Simulation summary

zirconium tin sulfide (ZrSnS₄) (#31) | r2SCAN+rVV10 | calculated band gap E_g 0.36 eV
sodium niobium oxide (Na₄NbO₅) (#15) | r2SCAN | calculated band gap E_g 0.76 eV
lanthanum technetium oxide (La₂Tc₃O₉) (#15) | HSE06 | calculated band gap E_g 2.66 eV
chalcopyrite CuAlSe₂ (#122) | r2SCAN | calculated band gap E_g 1.50 eV [lab value: band gap = 2.67 eV (direct)]
strontium cadmium oxide (Sr₂CdO₃) (#164) | r2SCAN+rVV10 | calculated band gap E_g 2.76 eV
Fe2CoSi (Cmcm) | PBEsol | calculated band gap E_g 0.00 eV
magnesium cobalt oxide (MgCo₂O₃) (#36) | r2SCAN+U | calculated band gap E_g 1.94 eV
copper manganese iron oxide (CuMnFeO₄) (#91) | PBE0 | calculated band gap E_g 3.52 eV
calcium ruthenium oxide (CaRu₂O₅) (#136) | HSE06 | calculated band gap E_g 1.67 eV
BaCo2O4 (Cmc21) | r2SCAN | calculated band gap E_g 0.40 eV
high-pressure clinoenstatite (MgSiO₃) (#15) | HSE06 | calculated band gap E_g 6.64 eV [lab value: MgSiO3 (enstatite, Pbca): band gap = 8.8 eV (300 K, normal-incidence specular reflectance)]
titanium carbide (Ti₃C) (#182) | r2SCAN | calculated band gap E_g 0.00 eV
Mg₃NBr (#160) | r2SCAN | calculated band gap E_g 0.00 eV
barium tantalum tungsten oxide (Ba₅Ta₂W₂O₁₃) (#63) | r2SCAN | calculated band gap E_g 0.00 eV
Ta2ON2 (Pnma) | r2SCAN | calculated band gap E_g 0.48 eV
hafnium nickel nitride (Hf₂Ni₅N) (#47) | r2SCAN | calculated band gap E_g 0.00 eV
beryllium nitride (Be₃N₂) (#230) | r2SCAN | calculated band gap E_g 3.38 eV [lab value: Be3N2 (Ia-3): band gap = 3.8 eV (film, ellipsometry)]
gallium silicide (Ga₈Si) (#64) | r2SCAN | calculated band gap E_g 0.00 eV
strontium yttrium bismuth selenide (Sr₂YBiSe₅) (#12) | r2SCAN | calculated band gap E_g 2.43 eV
barium palladium scandium oxide (BaPdSc₂O₆) (#193) | r2SCAN+rVV10 | calculated band gap E_g 2.53 eV
calcium zirconium oxide (Ca₁₃Zr₆O₁₈) (#148) | r2SCAN | calculated band gap E_g 0.33 eV
Ba2PaVO6 (Fm-3m) | HSE06 | calculated band gap E_g 2.69 eV
Mn3CrO2F4 (Ibca) | r2SCAN+U | calculated band gap E_g 1.66 eV
yttrium platinum chromium oxide (YPtCrO₅) (#55) | r2SCAN+U | calculated band gap E_g 1.73 eV